HSE06+D3 run on ordered SiS0.5Te0.5Se (Cm) finished: computed band gap E_g = 2.6 eV
DFT (r2SCAN) run on NbPtSi (niobium platinum silicide) (P4/nmm) finished: computed band gap E_g = 0.0 eV
evGW0@PBEsol run on Sc2InN3 (scandium indium nitride) (I4/mmm), +2.25% biaxial strain in the (001) plane, other dimensions held finished: computed band gap E_g = 1.8 eV
PBEsol+U run on orthorhombic GeN2Zn (Pna21), +2% uniaxial strain along [100] finished: computed band gap E_g = 2.0 eV [experimental value: unstrained GeN2Zn (Pna21): band gap 3.2 eV]
BLYP run on Ge2Pb2Si (Cm), on the lattice of Sn2SiGe2 finished: computed band gap E_g = 0.0 eV
OFR2 run on YNiGe2 (yttrium nickel germanide) (R-3m) finished: computed band gap E_g = 0.0 eV
PBEsol+D3(BJ)+U run on Mg2CdZnSe4 (I-42m) finished: computed band gap E_g = 1.8 eV
rSCAN run on HfCuZn2 (F-43m) finished: computed band gap E_g = 0.0 eV
DFT-PBEsol run on Pt (I4/mmm) finished: computed band gap E_g = 0.0 eV [experimental value: Pt (phase not stated): band gap 0 eV (a metal, no gap)]
hybrid DFT (HSE06) run on ordered Cd0.5Mg0.5S0.5Se0.5 (Pmm2) finished: computed band gap E_g = 2.6 eV
DFT-PBEsol run on Y6BiO12 (yttrium bismuth oxide) (R-3), -4.5% biaxial strain in the (11-20) plane, other dimensions held finished: computed band gap E_g = 0.0 eV
AM05 run on InSSbSn (R3m) finished: computed band gap E_g = 0.0 eV
RS-DDH run on O4SbSc (Cmmm) finished: computed band gap E_g = 3.9 eV
DFT (LDA) run on MgCl2 (P63mc) finished: computed band gap E_g = 5.2 eV [experimental value: MgCl2 (R-3m): band gap 7.5 eV (estimated from Cl K X-ray emission and absorption spectra)]
HISS run on InPS3Se (P1) finished: computed band gap E_g = 3.6 eV
hybrid DFT (HSE06) run on ilmenite-type CdO3Sn finished: computed band gap E_g = 2.8 eV [experimental value: band gap 3.07 eV (ilmenite)]
hybrid DFT (HSE06) run on Tl2NiBr5 (thallium nickel bromide) (I4mm) finished: computed band gap E_g = 1.0 eV
hybrid DFT (HSE06) run on Hg7Se6Te (R3m) finished: computed band gap E_g = 0.0 eV
DFT (r2SCAN) run on ScTi2InC (scandium titanium indium carbide) (P4/mmm) finished: computed band gap E_g = 0.0 eV
evGW0@r²SCAN run on AsCl6NaRb2 (Fm-3m) finished: computed band gap E_g = 5.3 eV
GLLB-SC run on AgAuBr2Cl2 (P-1) finished: computed band gap E_g = 1.2 eV
B1WC run on HgSc2Se4 (mercury scandium selenide) (P-42m) finished: computed band gap E_g = 1.9 eV
DD-r²SCANH+SOC run on CsKAuP (cesium potassium gold phosphide) (Ama2) finished: computed band gap E_g = 2.0 eV
DFT (LDA) run on V2B (vanadium boride) (I4/mcm) finished: computed band gap E_g = 0.0 eV